Computed values

PET-OMat-S (machine-learned potential) predicts that ScGaN2 [No. 156] has a volume per atom of 13.2 Å³/atom.
PBEsol predicts that a F-for-C substitution (F(C)) (site 1 of 2) in ε-ditungsten carbide (site fraction 1/9) (remark: doubtful: it includes the strain energy of another functional's geometry) has a substitutional energy of 3.19 eV.
LDA gives Zr2AlN MAX phase a density of states N(E) averaged over approximately E_F ± 0.4 eV of 0.374 states/eV per atom.
PBE+rVV10L gives the (110) surface of K2BrI [P4/mmm] (5.9 Å film) an E_vac − E_CBM of 1.99 eV.
PBE+D3(BJ) gives a (0001) slab of lonsdaleite (carbon) [No. 194] (12.5 Å film with H-terminated surfaces) an ionisation energy of 3.22 eV.
revPBE+D3(BJ) gives the rock-salt lutetium bismuthide (001) surface (film thickness 15.6 Å) a density of states N(E) averaged over approximately E_F ± 0.2 eV of 0.125 states/eV per atom.
r2SCAN predicts that the TiMoC (100) surface [No. 119] (film thickness 8.5 Å) has a density of states N(E) averaged over approximately E_F ± 0.2 eV of 0.715 states/eV per atom.
r2SCAN gives Pt2Ga3 [No. 164] a volume per atom of 16.4 Å³/atom. Measurements on Pt2Ga3 (P-3m1) find a volume of 15.95 Å³/atom (diffraction).
PBEsol predicts that GaAlAsN [No. 8] has a formation energy of -0.56 eV/atom.
PBE predicts that a neutral Cd vacancy (V(Cd)) (site 2 of 2) in CdZn3O4 [No. 8] (32-site supercell, all Δμ = 0 relative to the elemental phases) has a ΔE_f of 4.39 eV.
PBEsol gives Ti2GeSi3 [No. 20] a cell parameter a of 8.270 Å, a b-axis length of 8.563 Å and a cell parameter along the c axis of 4.814 Å.
r2SCAN gives Al2GaF9 [P-3m1] (remark: doubtful: it includes the strain energy of another functional's geometry) a formation energy of -3.48 eV/atom.
r2SCAN predicts that the NiZnAl4 (100) surface [No. 97] (film thickness 12.1 Å) has a mean nearest-neighbour distance of 2.435 Å, a vertical distance between the film's topmost and bottommost nuclei of 10.57 Å and a shortest interatomic distance of 2.357 Å.
PBE predicts that a C-for-N substitution (C(N)) (site 1 of 2) in beta-silicon nitride [No. 176] (site fraction 1/24) (remark: doubtful: it includes the strain energy of another functional's geometry) has a substitutional energy of 3.57 eV.
rSCAN predicts that CuPt-type InAlP2 has a calculated E_g (direct) of 2.132 eV. Experiment gives Al0.5In0.5P (alloy, F-43m) a smallest direct gap of 2.61 eV (film, 6e+17 carriers per cm³, p-type cladding layer in laser structure, photoreflectance).
HSE06@PBE gives the InAl2As2Sb (010) surface [No. 44] (film thickness 8.5 Å) a calculated energy band gap of 1.13 eV.
LDA predicts that TaNb3V2N6 [No. 156] (remark: doubtful: it includes the strain energy of another functional's geometry) has a formation energy of -1.51 eV/atom.
LDA gives MnTiSe3 [R3m] (remark: not the ground state) a density of states N(E) averaged over approximately E_F ± 0.2 eV of 0.623 states/eV per atom, a spin polarization P close to the Fermi level of 48.08 % and a maximum site-projected spin moment of 4.254 μ_B.
PBEsol gives Mg3TeSe2 [No. 36] a calculated energy band gap of 2.37 eV.
PBEsol predicts that Si substituting for Pd in L12 ScPd3 [Pm-3m] (1 in 24) (remark: doubtful) has a substitutional energy of -1.32 eV.
PET-MAD-S 1.6 (machine-learned potential) gives an In-for-Pb substitution (In(Pb)) (site 1 of 5) in Pb5S3SeTe [No. 160] (site fraction 1/20) a substitutional energy of 0.51 eV.
PBEsol gives the MnP-type palladium monosilicide (001) surface [No. 62] (film thickness 12.2 Å) an E_surf of 1.81 J m⁻².
revPBE predicts that Si5C3 [P-43m] (remark: doubtful) has a polycrystalline shear modulus in the Voigt-Reuss-Hill approximation of 106.6 GPa, a Young's modulus (Voigt–Reuss–Hill average) of 260.0 GPa, a VRH Poisson's ratio of 0.219, a Vickers hardness predicted by an empirical model of 16.10 GPa, a polycrystalline longitudinal sound velocity of 10.19 km s⁻¹ and a shear sound speed (polycrystalline) of 6.110 km s⁻¹.
r2SCAN gives the silver copper sulfide (010) surface [No. 63] (film thickness 10.1 Å) a mean nearest-neighbour distance of 2.267 Å, a vertical distance between the film's topmost and bottommost nuclei of 9.389 Å and a shortest interatomic distance of 2.114 Å.